Crystal	Symmetry	System	Theory	Result
gamma-Ti3O5	C2/c	-	r²SCAN+U	elastic shear modulus 87 GPa; elastic modulus 227 GPa
Y2Ni12P7(10-10) surface	P-6, #174	non-spin-polarized	r2SCAN	E_surf 1.4 J/m²
ScTaO4	C2/m	-	r2SCAN	calculated band gap Eg 4.5 eV
LiMgPt2Al2(20-21) surface	P-3m1, #164	-	r2SCAN	work function 3.5 eV
Y5Si2Te2	Cmce	-	r2SCAN	E_form -1.2 eV/atom
Sc3Mg4Al	Immm, #71	-	PBEsol	B0 52 GPa
Sr4Al6O12Se	I-43m	-	an estimate of Ce³⁺'s light (r²SCAN+U ΔSCF and a learned potential's force constants, scaled to measurement)	estimated Ce³⁺ 5d–4f photoluminescence (PL) energy 3.66 eV
chalcopyrite BeGeAs2	-	-	DD-RSH-CAM with spin-orbit coupling	calculated DD-RSH-CAM minimum direct gap minus fundamental gap 0.37 eV
RbC4N5	P21/c, #14	-	r2SCAN	B0 13 GPa
Hf8N5	P-4m2, #115	interstitial F	r2SCAN	binding energy for single-F insertion 3.03 eV; excess volume of the cell with one added F atom over the pristine cell 4.0 Å³; difference in total cell magnetic moment (with minus without one interstitial F atom) 0.88 Bohr magnetons
Sr2SnO4	P42/ncm, #138	-	r2SCAN	optical dielectric constant calculated with r2SCAN 3.63
Zn2SiO4 phase III	-	-	r²SCAN+rVV10	elastic shear modulus 36 GPa; elastic modulus 95 GPa
Hf5Ge4(010) surface	Pnma, #62	-	r2SCAN	r²SCAN ΔE_ads(O) -2.905 eV
ZrMn6Sn6	P6/mmm	(0001) surface	RPBE	E_surf 0.9 J/m²
ordered Sc0.5Al0.5N	Pmc21, #26	-	r2SCAN	optical dielectric constant calculated with r2SCAN 5.37
Ba24GeNb15O64	R3m, #160	-	r2SCAN	density ρ 5.32 g/cm^3; E_hull (compound itself excluded from the hull) 41 meV atom⁻¹; cohesive energy 6.29 eV/atom; Fermi-level density of states 0.11 per eV per atom